Computed values

Experiment gives HfB2 (P6/mmm) a volume of 9.90 Å³/atom (diffraction).
Q: What does PBEsol give for AlB2-type HfB2 [P6/mmm]?
A: The volume is 9.7 Å³/atom.